Calculated properties

Li3Mg2 (space group C2/m) | MACE-MPA-0 (machine-learned potential) | lowest optical phonon at the zone centre (negative if imaginary) 114.9 cm⁻¹
Li6LaYBi4 (space group P2/m), neutral Y-on-Li antisite (site 3 of 4), 24-atom cell, from the pure elements | MACE-MPA-0 (machine-learned potential) | formation energy 0.15 eV
perovskite MgGeO3 (space group Pnma), (001) surface, 9.9 Å film | r²SCAN | mean distance to the nearest neighbour 1.901 Å | distance between the film's outermost nuclei 9.137 Å | shortest distance between two atoms 1.772 Å
intermetallic LuAl3 (space group P63/mmc, hexagonal), (0001) slab, film thickness 4.6 Å | r²SCAN (remark: doubtful) | density of states within about 0.2 eV of the Fermi level 0.427 states/eV per atom
1T-hafnium disulfide, freestanding sheet, thickness 1 layer | PBE+D3(BJ) | ionization potential 6.35 eV
In2SeS (space group R3m), sheet, 4 layers | HSE06@PBE | calculated smallest direct gap 1.390 eV
Zr4Co7Si6 (space group Im-3m), neutral Zr vacancy, 34-atom cell | GGA-PBEsol | density of states within about 0.4 eV of the Fermi level 0.499 states/eV per atom
tantalum tungsten nitride (Ta2W3N5) (space group P-6m2, hexagonal), substitutional Hf on the W site (site 2 of 2), 1 of 12 replaced | GGA-PBE | density of states within about 0.4 eV of the Fermi level 0.365 states/eV per atom
Au2P3TeI2 (space group Pm, monoclinic) | optB88-vdW | density of states within about 0.4 eV of the Fermi level 0.564 states/eV per atom
titanium tantalum silicide (TiTaSi2) (space group P-6m2, hexagonal), substitutional Mo on the Ta site, 1 of 9 replaced | r²SCAN | lattice constant c 8.217 Å | mean distance from the doped site to its 12 nearest neighbours 2.778 Å | change in volume per atom -0.390 %
hafnium zirconium titanium nitride (HfZrTi2N2) (space group Cmmm, orthorhombic), (100) slab, film thickness 10.4 Å | r²SCAN (remark: doubtful: it includes the strain energy of another functional's geometry) | surface energy 2.15 J/m2
cubic strontium fluoride (space group Fm-3m, cubic), (111) slab, film thickness 6.8 Å | rev-vdW-DF2 | calculated smallest direct gap 6.194 eV
zinc-blende aluminum phosphide (space group F-43m, cubic), (110) slab, film thickness 3.9 Å | HSE | calculated smallest direct gap 3.214 eV [experimental value: bulk AlP (F-43m): smallest direct gap = 3.62 eV]
HfTiSi2 (space group Pmc21) | r²SCAN | density of states within about 0.2 eV of the Fermi level 0.257 states/eV per atom
Sn2GeSi (space group R3m, rhombohedral) | PET-OMat-S+D3(BJ) (machine-learned potential) (remark: without LO-TO splitting) | highest zone-center phonon 332 cm-1
1T-SnSSe | LDA | calculated band gap 0.43 eV [experimental value: SnSSe (alloy, P-3m1): band gap = 1.59 eV (nanostructure, diffuse reflectance)]
Sn2GeS2Se4 (space group Cm), sheet, 1 layer | PBE+D3(BJ) (remark: doubtful) | electron affinity 5.34 eV
scandium vanadium boride (ScVB4) (space group Pmmm, orthorhombic), neutral vacancy on the B sublattice (site 2 of 2), simulation box of 24 atoms | revPBE | density of states within about 0.4 eV of the Fermi level 0.332 states/eV per atom
delafossite LaCuO2 (space group R-3m), (11-20) surface, 7.7 Å film | r²SCAN | calculated smallest direct gap 2.403 eV
cesium potassium selenide (CsKSe3) (space group Cmc21, orthorhombic) | LDA | electron effective mass 0.57 m_e
indium copper oxide (InCu3O2) (space group P2, monoclinic) | MACE-MPA-0 (machine-learned potential) | formation energy -0.52 eV/atom
Cd5S3Se2 (space group R-3m, rhombohedral), (11-20) slab, film thickness 4.0 Å | GGA-PBE | mean distance to the nearest neighbour 2.530 Å | distance between the film's outermost nuclei 2.541 Å | shortest distance between two atoms 2.490 Å
intermetallic WMo3 (space group Cmmm, orthorhombic) | GGA-PBEsol | calculated band gap 0.00 eV
InSbTe3 (space group R3m), sheet, 2 layers | PBEsol+D3(BJ) (remark: doubtful) | density of states within about 0.2 eV of the Fermi level 0.129 states/eV per atom
lithium copper chloride (LiCuCl2) (space group P3m1, trigonal), (11-20) slab, film thickness 7.8 Å | PBE+D3 | electron affinity 2.91 eV
TaSbO4F2 (space group I-42m, tetragonal) | SevenNet-0 (machine-learned potential) | highest zone-centre vibration of the computed cell 967.4 cm⁻¹
silicon, (001) slab, slab thickness 9.6 Å, H-passivated | HSEsol | ionization potential 5.55 eV
Al2SbP (space group R3m), (11-20) surface, 4.1 Å film | HSE | electron affinity 3.47 eV
SnSi5Ge6 (space group Pm) | PET-MAD-S 1.6 (machine-learned potential) | formation energy 0.04 eV/atom
CrFeB8 (space group P2/m), (110) surface, 9.9 Å film | GGA-PBE (remark: doubtful) | work function 4.91 eV
intermetallic RhPt (space group R-3m, rhombohedral), (11-20) slab, film thickness 5.5 Å | GGA-PBEsol | surface energy 2.57 J/m2
gamma-CuTi-type TiAg, (100) slab, film thickness 5.8 Å | GGA-PBE | density of states within about 0.2 eV of the Fermi level 1.126 states/eV per atom